Task: estimate the DFT-r2SCAN result for AgRaO2 [P4/mmm].
Answer: ρ 8.51 g/cc, energy relative to competing phases -8 meV atom⁻¹, cohesive energy 4.01 eV per atom and density of states at the Fermi level 0.15 per eV per atom

Task: estimate the DFT-PBE result for VCr2LiO6 [R3].
Answer: ΔEf -2.1 eV per atom

Task: estimate the DFT-r2SCAN result for RuTh2C2 [I4/mmm].
Answer: maximum on-site magnetic moment 0.83 μB, saturation magnetisation μ_0M_s 0.00 T and abs(P(EF)) 0.0 %

Q: What does r2SCAN+rVV10 give for ScHO [F-43m]?
A: The ρ is 3.54 g/cc, the energy relative to competing phases is 24 meV atom⁻¹ and the cohesive energy is 5.56 eV per atom.

Q: What does r2SCAN+rVV10 give for Au2KP3 [C2/c]?
A: The net magnetization is 0.0 μ_B/atom.

Q: What does DFT-r2SCAN give for CaGeOsO5 [C2/c]?
A: The volume is 12 A^3/atom.

Q: What does DFT-HSE06 give for As2O5 (arsenic pentoxide) [I2_13]?
A: The volume is 22 A^3/atom.
When As2O5 (P212121) is measured, the volume is 12.07 Å³/atom (diffraction).

Q: What does DFT-HSE06 give for 2H-TaLiS2?
A: The calculated band-gap energy is 1.1 eV.

Q: What does DFT-r2SCAN give for IrTaSi [Pnma]?
A: The volume is 15 A^3/atom.
Experiment gives it a volume of 14.64 Å³/atom (diffraction).

Task: estimate the r2SCAN+U+rVV10 result for NbMnRa2O6 [I4/mmm].
Answer: maximum on-site magnetic moment 3.35 μB, saturation magnetisation μ_0M_s 0.00 T and energetic preference for ferromagnetism over the lowest-lying alternative ordering -8 meV per magnetic atom

Task: estimate the DFT-PBE result for EuIBr [Pnma].
Answer: net magnetization 2.3 μ_B/atom

Task: estimate the r2SCAN+U result for Fe2AsO8P [P1].
Answer: net magnetization 0.0 μ_B/atom